[DFT-r2SCAN] Sc5In4Ge [P4/mmm], +3% biaxial strain in the (110) plane, other dimensions held: average DOS within approximately ±0.2 eV of the Fermi level = 0.996 states/eV per atom, total energy per atom referenced to zero strain = 18.84 meV per atom, average in-plane stress (tensile positive) = 4.412 GPa
[MACE-MPA-0 (machine-learned potential)] orthorhombic intermetallic Cu2Ir [Cmcm, orthorhombic] (remark: without LO-TO splitting): ω_max(Γ) = 213 cm-1
[DFT-HSE06] α-PbO2-type GeO2 [Pbcn]: ρ_calc = 6.374 g/cm³, average nearest-neighbour interatomic distance = 1.864 Å, cell length a = 4.308 Å, cell parameter along the b axis = 5.316 Å, c = 4.761 Å, average nearest-neighbor distance at the 7-coordinate Ge site = 2.036 Å [expt.: GeO2 (phase not stated): density = 4.228 g/cm³ (given as specific gravity)]
[PET-OMat-S (machine-learned potential)] monoclinic intermetallic Co4Pd3Pt2 [C2/m, monoclinic] (remark: without LO-TO splitting): ω_max(Γ) = 219 cm-1
[DFT-r2SCAN] MgIrZn2O6 [R3], at 15 GPa: calculated E_gap = 0.0 eV
[PET-MAD-S 1.6 (machine-learned potential)] rhombohedral gallium indium sulfide (GaInS2) [R-3m, rhombohedral]: lowest optical phonon frequency at Γ (imaginary shown as negative) = -32.73 cm-1
[DFT-PBEsol] InGa2Al3N6 [P3m1]: Debye temperature Θ_D from the average sound velocity = 646.1 K
[rSCAN] tetragonal Ba2OTe [P4/nmm, tetragonal], -3% (001) biaxial strain, out-of-plane dimension fixed: E_onset (α = 10 μm⁻¹) = 3.192 eV, reflectivity at 589 nm = 18.73 %, n at 589 nm = 2.526, k at 589 nm = 0.011, n at 193 nm = 2.144, k at 193 nm = 1.657
[HSE06+D3] tetragonal CHN: lowest optical phonon frequency at Γ (imaginary shown as negative) = 213.0 cm-1
[DFT-PBEsol] tetragonal CGe2Y4 [I4/mmm, tetragonal]: lowest optical phonon frequency at Γ (imaginary shown as negative) = 82.42 cm-1
[DFT-HSE06] monoclinic barium nitride (BaN6) [P21/m, monoclinic]: calculated direct band gap = 5.088 eV
[revTPSS] Sn2TiSSe5 [P3m1] (remark: doubtful): average electron effective mass = 0.65 m_e
[DFT-PBEsol] trigonal intermetallic NiAuAgSn2 [P3m1, trigonal], cell parameters taken from PdAuAgSn2: average DOS within approximately ±0.2 eV of the Fermi level = 0.340 states/eV per atom
[mBEEF] monoclinic strontium hafnium bismuth oxide (Sr2HfBiO6) [P21/c, monoclinic]: average DOS within approximately ±0.4 eV of the Fermi level = 0.211 states/eV per atom
[DFT-HSE06] tetragonal BrCl5Cs2Ni [I4mm, tetragonal], biaxial ε_∥ = -1.2%, (001) plane (remark: doubtful): harmonic mean of the directional hole effective masses = 1.816 m_e
[DFT-PBEsol] orthorhombic zirconium nickel silicide (ZrNiSi) [Pnma, orthorhombic] (remark: doubtful: the average over energy may be far from the value at the Fermi level itself, and can even change the other way): average DOS within approximately ±0.4 eV of the Fermi level = 0.481 states/eV per atom
[M08-HX] orthorhombic Al2B3In3P8 [P222, orthorhombic], biaxial ε_∥ = +2%, (010) plane: calculated E_gap = 3.3 eV
[rVV10] monoclinic Cl6GeMn2 [C2/m, monoclinic], ↑↓↑↓ spin order: average nearest-neighbour interatomic distance = 2.566 Å
[DFT-PBEsol] monoclinic iron manganese oxide (FeMnO3) [P21/m, monoclinic]: average volume per atom = 10 A^3/atom
[AM05] trigonal intermetallic Cr2Fe [P-3m1, trigonal] (remark: doubtful: it includes the strain energy of another functional's geometry): formation energy per atom = 0.1 eV per atom
[SevenNet-l3i5 (machine-learned potential)] cubic Nb [Fd-3m, cubic]: average volume per atom = 19 A^3/atom [expt.: Nb (Im-3m): volume = 18.56 Å³/atom (diffraction)]
[DFT-r2SCAN] monoclinic BaCaSeTe [P21/m, monoclinic], Pm atomic arrangement with 50% mixed pairs: average volume per atom = 34 A^3/atom
[DFT-PBEsol] Ti2MnIr2NiAl2 [P-4m2]: bulk elastic modulus = 221 GPa
[DFT-r2SCAN] trigonal calcium yttrium selenide (Ca2YSe3) [P-3m1, trigonal]: formation energy per atom = -2.2 eV per atom